DFT results

| crystal | space group | case | functional | remark | atomic volume [Å³/atom] | experiment |
|---|---|---|---|---|---|---|
| GaInSc₂O₆ | P3̄m1 | - | MACE-MPA-0+D3(BJ) (machine-learned potential) | - | 12.4 | - |
| Cu2MgGeSe4 | I-42m | - | HSE06 | - | 22.8 | - |
| AlCa₂Sr | P4mm | - | PBEsol | - | 35.0 | - |
| ordered Cd₀.₅Zn₀.₅S | P3m1 | - | Stillinger-Weber (force field) | - | 22.2 | - |
| Ga₄InP₂Sb₃ | R3m | pressurized to 4 GPa | PBEsol | - | 24.6 | - |
| Ag₂CaGe₂ | I4/mmm | uniaxial [110] strain of +2% | WC | - | 20.4 | unstrained Ag2CaGe2 (I4/mmm): volume = 20.49 Å³/atom (diffraction) |
| NiTa | P4/nmm | - | EAM (force field) | - | 14.2 | - |
| MoWNb₂C₄ | Cm | - | SOGGA11 | - | 10.9 | - |
| Ca4SbCl5 | Immm | - | r2SCAN | - | 28.1 | - |
| Al₂Ga₂N₃P | Cmm2 | - | mBEEF | - | 12.9 | - |
| CdAg₂SiSeTe₃ | Cm | - | r2SCAN+rVV10+SOC | - | 29.4 | - |
| Mo3SiGe5 | C2 | - | HISS | - | 14.3 | - |
| CaAu₂SiSe₂Te₂ | C2 | - | PBEsol | doubtful: the cell's symmetry or starting geometry may have kept it from a lower structure | 25.8 | - |
| Mg₂SrTeO₆ | R3̄ | pressurized to 5 GPa | PET-OMat-S+D3(BJ) (machine-learned potential) | - | 12.4 | - |
| Ca₄PSbBr₂ | P2/m | - | PET-OMAD-S (machine-learned potential) | - | 28.4 | - |
| Al₂BP₃ | P3m1 | uniaxial [0001] strain of +2% | r2SCAN | - | 17.8 | - |